Computed values

formula, symmetry, case, method, remark, result, observed
Sr2HfO4, Pbam, "Ca substituting for Sr, 1 in 8", DFT-LDA, doubtful: it includes the strain energy of another functional's geometry, ΔE_sub -0.26 eV, -
VSe2, "P-3m1, trigonal", -, PBE+D3(BJ), not the ground state, electronic density of states near the Fermi level (within about 0.2 eV) 0.662 states/eV per atom; ⟨v_F⟩ 3.294 10⁵ m/s; spin polarisation near the Fermi level -0.73 %; largest single-site spin moment (m_max) 0.445 μB, -
Cd2SrBaNa4Sb4, "Pm, monoclinic", -, GGA-PBEsol, -, heat of formation -0.62 eV per atom, -
NbScCS, "R3m, rhombohedral", "C-site B, 25% B", GGA-PBEsol, -, electronic density of states near the Fermi level (within about 0.4 eV) 0.398 states/eV per atom, -
Pt, "Fm-3m, cubic", "neutral single vacancy, 27-atom cell, from the pure elements", r²SCAN, -, formation energy 0.62 eV, Pt (Fm-3m): vacancy formation energy = 1.51 eV (monovacancy formation enthalpy)
NbLaO4, "I41/a, tetragonal", -, GGA-PBEsol, -, calculated band gap 4.11 eV, "NbLaO4 (monoclinic fergusonite, C2/c): band gap = 4.35 eV (powder, UV-vis diffuse reflectance)"
TaW2Mo3, Cmm2, "(010) surface, 4.5 Å film", GGA-PBEsol, -, average nearest-neighbor distance 2.572 Å; geometric slab thickness excluding atomic radii 2.343 Å; shortest interatomic distance 2.495 Å, -
FeTi2Hf, "P4/mmm, tetragonal", "(110) surface, 6.3 Å film", GGA-PBE, doubtful, electronic density of states near the Fermi level (within about 0.2 eV) 1.115 states/eV per atom, -
α-V2O5, -, -, MACE-MPA-0+D3(BJ) (machine-learned potential), -, volume 13.1 Å^3/atom, volume = 12.65 Å³/atom (diffraction)
NbTaLu2O8, "Immm, orthorhombic", -, r²SCAN, -, electron band mass 1.05 m_e, -
Sb4SeTe5, "P2/m, monoclinic", -, r2SCAN+D3(BJ), -, average layer spacing d_avg 10.27 Å, -
CuSn3O4, "P4mm, tetragonal", "Cu-site In, 1 in 4", DFT-LDA, -, electronic density of states near the Fermi level (within about 0.4 eV) 0.193 states/eV per atom, -
GeTeSe, -, sheet, GGA-PBE, -, WF 5.15 eV, -
WNbC, "P3m1, trigonal", -, GGA-PBEsol, -, electronic density of states near the Fermi level (within about 0.2 eV) 0.357 states/eV per atom; ⟨v_F⟩ 6.349 10⁵ m/s; arithmetic mean of the Voigt and Reuss shear moduli 159.8 GPa; Hill Young's modulus E_H 403.3 GPa; elastic constant C11 518.6 GPa; elastic constant C12 137.1 GPa, -
NaRbS3, "Cmc21, orthorhombic", -, MACE-MPA-0+D3(BJ) (machine-learned potential), -, incompressibility 21 GPa, -
monoclinic ZrO2, "P21/c, monoclinic", "(001) surface, 10.6 Å film", HSE06@PBE, -, calculated band gap 5.83 eV, bulk ZrO2 (P21/c): band gap = 5.5 eV